With PBE+D3, we obtain for Ca3BaO (calcium barium oxide) in Pm-3m, No. 221 (remark: without LO-TO splitting) a highest zone-center phonon frequency of 213 cm-1. With MACE-MPA-0 (machine-learned potential), we obtain for intermetallic Y2Fe5Ni5 in Amm2, No. 38 (remark: without LO-TO splitting) a highest zone-center phonon frequency of 288 cm-1. Calculations on Ba2ZrPbO6 (barium zirconium lead oxide) in I4/m, No. 87 (+0.8% biaxial strain in the (001) plane) with PBEsol (remark: without LO-TO splitting) yield a highest zone-center phonon frequency of 714 cm-1. With PBE, we obtain for intermetallic ZrCd2 in I4/mmm, No. 139 (-3% biaxial strain in the (001) plane) (remark: without LO-TO splitting) a highest zone-center phonon frequency of 155 cm-1. Calculations on Ga2AlAs3 (gallium aluminum arsenide) in Imm2, No. 44 (-2% biaxial strain in the (001) plane) with GFN1-xTB (tight binding) (remark: without LO-TO splitting) yield a highest zone-center phonon frequency of 340 cm-1. With PBEsol+D3(BJ), we obtain for elpasolite Cs2LiLaCl6 in Fm-3m (at 4 GPa) (remark: without LO-TO splitting) a highest zone-center phonon frequency of 390 cm-1. When LiInS2 (Pna21) is measured, the highest zone-centre phonon is 400 cm⁻¹ (at room temperature, by infrared reflectivity, on a single crystal). Calculations on beta-NaFeO2-type lithium indium disulfide (+0.75% shear strain between [100] and [010]) with MACE-MPA-0 (machine-learned potential) (remark: without LO-TO splitting) yield a highest zone-center phonon frequency of 371 cm-1. With r²SCAN, we obtain for CaHgGeSe3 in P-6, No. 174 (remark: without LO-TO splitting) a highest zone-center phonon frequency of 322 cm-1. Calculations on manganese diboride (MnB2) in P6/mmm, No. 191 (-2.4% biaxial strain in the (11-20) plane) with MACE-MPA-0 (machine-learned potential) (remark: not the ground state; without LO-TO splitting) yield a highest zone-center phonon frequency of 926 cm-1. Calculations on ordered In0.5Al1.5O3 in R3, No. 146 with MACE-MPA-0 (machine-learned potential) (remark: without LO-TO splitting) yield a highest zone-center phonon frequency of 692 cm-1. With r²SCAN+D3(BJ)-ATM, we obtain for δ′-LiAl3 in Pm-3m, No. 221 (+6.75% shear strain between [001] and [110]) (remark: without LO-TO splitting) a highest zone-center phonon frequency of 431 cm-1. With MACE-MPA-0 (machine-learned potential), we obtain for Pb2ZnSe3 (lead zinc selenide) in I4/mmm, No. 139 (remark: without LO-TO splitting) a highest zone-center phonon frequency of 236 cm-1.